With r2SCAN, we obtain for Li3Rh2Si2 [I-43m, cubic] a V/N of 14.1 Å^3/atom.
Calculations on nickel(II) tungstate [P21/c, monoclinic] with r2SCAN+U yield a V/N of 10.9 Å^3/atom. When NiWO4 (P2/c) is measured, the volume is 10.65 Å³/atom (diffraction).
With r2SCANh, we obtain for rubidium magnesium fluoride [R-3, rhombohedral] a theoretical E_gap of 8.29 eV.
With PBE, we obtain for Sm2Te2S [Ibam] (remark: 4f moments left out) a total magnetic moment per atom of 0.00 μB/atom.
With r2SCAN+U, we obtain for manganese(III) oxyhydroxide [P1, triclinic] a mass density of 4.29 g/cm³ and an energy relative to competing phases of 35 meV atom⁻¹. When MnO(OH) (manganite, P21/c) is measured, the density is 4.335 g/cm³ (specific gravity).
With r2SCAN+U, we obtain for K3MoAsF5 [P-1, triclinic] a V/N of 19.6 Å^3/atom.
With r2SCAN, we obtain for CaMg2In2N4 [P-3m1, trigonal] a formation enthalpy of -0.60 eV per atom.
With r2SCAN with independent particles and HSE06's gap, at long wavelengths, we obtain for Li2ZnBO2(BO3) [Cmc21, orthorhombic] (gap: HSE06, wavelength: 589, thickness: 500) an independent-particle refractive index in the long-wavelength limit of 1.65 and a long-wavelength birefringence in the independent-particle approximation of 0.067.
With PBE, we obtain for sodium hydrogen fluoride [R-3m, rhombohedral] a G-modulus of 11.1 GPa and a Young's modulus of 30 GPa.
Calculations on AgTaS3 [Cmcm, orthorhombic] with PBE yield a total magnetic moment per atom of 0.00 μB/atom.
Calculations on NaZnAlN2 [P2/m, monoclinic] with DD-r2SCANH with spin-orbit coupling yield a theoretical E_gap of 3.39 eV.
With r2SCAN, we obtain for BaZn [Pm-3m, cubic] a formation enthalpy of -0.16 eV per atom.